Calculated properties

LDA gives H incorporated on the O sublattice in gahnite (ZnAl₂O₄) (1/16 substitution) a theoretical widest DOS gap near the Fermi level E_F of 4.366 eV and a theoretical highest occupied to lowest unoccupied eigenvalue gap of 0.000 eV.

HSE06 gives Mn incorporated on the Sn sublattice in Ca₂SnO₄ in Pbam (1/8 substitution) a theoretical widest DOS gap near the Fermi level E_F of 3.774 eV, a theoretical highest occupied to lowest unoccupied eigenvalue gap of 3.774 eV, a net spin magnetic moment per cell of 3 Bohr magnetons and a largest atomic spin magnetic moment of 2.865 Bohr magnetons. Experiment gives undoped Ca2SnO4 (Pbam) a band gap of 5.05 eV.

r2SCAN gives I substituting for S in NaLiH2S2 in C2 (1 in 8) (remark: doubtful) a theoretical widest DOS gap near the Fermi level E_F of 1.629 eV.

HSE06 gives orthorhombic MgGeN2 in Pna21 a theoretical widest DOS gap near the Fermi level E_F of 4.178 eV and a theoretical highest occupied to lowest unoccupied eigenvalue gap of 4.178 eV. Experiment gives MgGeN2 (Pna21) a band gap of 4.28 eV (film, optical transmittance).

HSE06+SOC gives Co incorporated on the Pd sublattice in Fr₂PdBr₆ in Fm3̄m (1/4 substitution) (remark: doubtful) a theoretical widest DOS gap near the Fermi level E_F of 1.104 eV and a largest atomic spin magnetic moment of 1.559 Bohr magnetons.

sX-LDA gives Fe incorporated on the In sublattice in delafossite AgInO₂ (1/7 substitution) (remark: doubtful: the run may have ended in a false, metastable or unconverged electronic or spin state) a theoretical widest DOS gap near the Fermi level E_F of 1.756 eV, a theoretical highest occupied to lowest unoccupied eigenvalue gap of 1.756 eV, a net spin magnetic moment per cell of 1 Bohr magnetons and a largest atomic spin magnetic moment of 1.280 Bohr magnetons. Experimentally, undoped AgInO2 (α, delafossite, R-3m) has a band gap of 1.9 eV.

HSEsol predicts that F incorporated on the O sublattice (site 4 of 12) in BaPdI₄O₁₂ in P1 (x_F = 8.33%) has a theoretical widest DOS gap near the Fermi level E_F of 1.703 eV, a theoretical highest occupied to lowest unoccupied eigenvalue gap of 1.703 eV, a net spin magnetic moment per cell of 1 Bohr magnetons and a largest atomic spin magnetic moment of 0.478 Bohr magnetons. Experimentally, undoped BaPdI4O12 (P1) has a band gap of 1.97 eV (UV-vis diffuse reflectance).

DD-PBE0 gives a neutral O vacancy defect (site 7 of 8) in HfTi₂GeO₈ in Pm (calculated in a cell of 24 atoms) a theoretical widest DOS gap near the Fermi level E_F of 3.290 eV and a theoretical highest occupied to lowest unoccupied eigenvalue gap of 2.589 eV.

HSE06 gives In₂GaAlSb₄ in Pm a theoretical widest DOS gap near the Fermi level E_F of 0.590 eV and a theoretical highest occupied to lowest unoccupied eigenvalue gap of 0.590 eV.

TASK predicts that the neutral Cu interstitial in Bi₂Sb₄SeTe₈ in P3m1 (calculated in a cell of 45 atoms) has a theoretical widest DOS gap near the Fermi level E_F of 0.654 eV and a theoretical highest occupied to lowest unoccupied eigenvalue gap of 0.000 eV.

DD-RSH-CAM predicts that a neutral O vacancy defect (site 1 of 10) in Ta₃NbO₁₀ in P1 (calculated in a cell of 28 atoms) has a theoretical widest DOS gap near the Fermi level E_F of 2.692 eV and a theoretical highest occupied to lowest unoccupied eigenvalue gap of 2.326 eV.

PBE0-1/3 predicts that vanadium incorporated on the Pb sublattice in rock-salt PbSe in Fm3̄m (1/16 substitution) has a theoretical widest DOS gap near the Fermi level E_F of 1.552 eV, a theoretical highest occupied to lowest unoccupied eigenvalue gap of 1.552 eV, a net spin magnetic moment per cell of 3 Bohr magnetons and a largest atomic spin magnetic moment of 2.801 Bohr magnetons. In the lab, undoped PbSe (Fm-3m) shows a band gap of 0.27 eV (approximate).